| Formula | Symmetry | System | Theory | Remark | Valence band maximum below the vacuum level [eV] | lab value |
|---|---|---|---|---|---|---|
| cubic Mg₈SiSn₃ | Pm3̄m | (111) surface plane, 3.8 Å slab | r2SCAN meta-GGA | - | 3.72 | - |
| AgBr3 | R-3m | (11-20) surface, 6.3 Å film | DFT (PBEsol) | - | 6.20 | - |
| trigonal CsCaSbBr₆ | P312 | (112̄0) surface plane, 11.0 Å slab | DFT (PBEsol) | - | 6.47 | - |
| La2Se3 | P21/m | (110) surface, 11.3 Å film | OFR2 | - | 5.51 | - |
| LiBaP | P63/mmc | (11-20) surface, 9.0 Å film | DFT (PBEsol) | - | 2.87 | - |
| AsP5 | - | sheet | r2SCAN meta-GGA | doubtful | 5.31 | - |
| monoclinic Sc₂BiSbTe₆ | Pm | atomically thin sheet, 1L | DFT-LDA | doubtful | 5.98 | - |
| tetragonal Ba₂TiSe₄ | I4/mmm | (100) surface plane, 7.4 Å slab | r2SCAN meta-GGA | doubtful: the cell's symmetry or starting geometry may have kept it from a lower structure | 4.27 | - |
| monoclinic Ga₄AlP₃Sb₂ | Cm | (010) surface plane, 8.1 Å slab | HSEsol+SOC | - | 5.45 | - |
| CdGaSbTe | R3m | (11-20) surface, 4.4 Å film | TASK | - | 5.35 | - |
| monoclinic MgBe₂S₃ | Cc | (010) surface plane, 16.4 Å slab | DFT (PBEsol) | - | 6.12 | - |
| orthorhombic SnO₂ | Pnma | (100) surface plane, 9.2 Å slab | TASK | - | 7.11 | SnO2 (rutile, P42/mnm): ionisation energy 8.5 eV |
| orthorhombic LiInS₂ | - | (100) surface plane, 6.9 Å slab | r2SCAN+D3(BJ)-ATM | - | 6.20 | - |
| Sr₂SbBr | - | (001) surface slab, ~10 Å thick ({100} of the parent cubic lattice) | HISS | - | 4.28 | - |
| monoclinic Bi₃Te₂Se₂ | C2/m | (110) surface plane, 8.3 Å slab | r2SCAN+D4 | - | 4.44 | - |
| tetragonal LiAlH₄ | I4₁/a | (001) surface plane, 5.2 Å slab | rev-vdW-DF2 | - | 6.75 | - |
| tetragonal MgCd₂Hg₂Se₅ | I4̄m2 | (100) surface plane, 6.5 Å slab | WC | - | 5.51 | - |
| monoclinic CsThS₂F | P2₁/m | (010) surface plane, 4.2 Å slab | DFT (PBEsol) | - | 4.80 | - |
| zinc blende ZnPo | - | (110) surface plane, 11.1 Å slab | HISS | - | 5.37 | - |
| cubic KBaSb | F4̄3m | (110) surface plane, 17.3 Å slab | DFT-LDA | - | 3.25 | - |
| Al2PAs | I-42d | (110) surface, 3.9 Å film | r2SCAN+D3(BJ)-ATM | - | 6.12 | - |
| Pd₂GeO₆ | - | atomically thin sheet | r2SCAN meta-GGA | - | 8.30 | - |
| monoclinic KNaTl₂O₂ | Cm | (010) surface plane, 7.1 Å slab | r2SCAN+D3(BJ)-ATM | - | 3.93 | - |
| tetragonal Cs₂ZnSnTe₄ | I4̄2m | (100) surface plane, 4.5 Å slab | DFT-LDA | - | 5.23 | - |